First-principles data

Within G0W0 with spin-orbit coupling, tetragonal SrAgTeF [P4/nmm, no. 129] is found to have a calculated band gap of 2.45 eV.
monoclinic Si39C41 [C2, no. 5] was studied in r2SCAN meta-GGA, where its volume equals 10.2 Å³ per atom.
the hexagonal Lu2OsAl3 (21-30) surface [P63/mmc, no. 194] was studied in r2SCAN meta-GGA, where its surface energy equals 1.62 J/m².
Experimentally, Nd2Hf2O7 (Fd-3m) has a band gap of 5.0 eV (single crystal, ultraviolet absorption). pyrochlore Nd2Hf2O7 was studied in DD-r²SCANH (remark: 4f levels left out), where its calculated band gap equals 6.48 eV.
Within r²SCAN+rVV10, trigonal PtSeS [P3m1, no. 156] is found to have a net moment of 0.00 μB per atom.
Within DFT (PBEsol), Ta3AuC2 [P63/mmc] is found to have a shear modulus of 111 GPa and a Young's modulus of 291 GPa.
Within r2SCAN meta-GGA, the half-Heusler HfIrBi (110) surface [F-43m, no. 216] is found to have a surface energy of 1.50 J/m².
Within HSE06 hybrid DFT, CoV3O9 [C2/c] is found to have a calculated band gap of 3.09 eV.
Within r²SCAN+rVV10, 1T-ZrTe2 [P-3m1] is found to have a barrier to sliding of 3.77 meV/Å² and a barrier to sliding, at the harder gap if there are two of 3.77 meV/Å².
Within r2SCAN meta-GGA, rhombohedral KScTe2 [R-3m, no. 166] is found to have a calculated band gap of 1.14 eV.
orthorhombic ordered Mg0.2Zn0.8Se [Pmn21, no. 31] (ion: Mn2+) was studied in a hybrid's calculation of manganese's light (HSE06 ΔSCF on r²SCAN+U's structure, scaled to measurement), where its energy of Mn²⁺'s emission equals 1.76 eV.
Within r2SCAN meta-GGA, orthorhombic La31InO32Se8S16 [Cmm2, no. 35] is found to have an energy of formation of -3.08 eV per atom.
Within r²SCAN+rVV10, the monoclinic In5Te6 (20-1) surface [C2/m, no. 12] is found to have a surface energy of 0.43 J/m².
Cs3Ti8O8N4 [P-3m1] was studied in r2SCAN meta-GGA, where its volume equals 13.1 Å³ per atom.
Within r2SCAN meta-GGA, Nb2MnFe2Si [Cmcm] is found to have an energy above competing phases of 8 meV/atom and a states at Fermi level of 0.56 per eV per atom.
Within r2SCAN meta-GGA, orthorhombic CuCrO4 [Cmcm, no. 63] is found to have a largest atomic moment of 0.68 μB, a magnetisation of 0.00 T and a lead of parallel spins over the best other order of -6 meV per magnetic atom.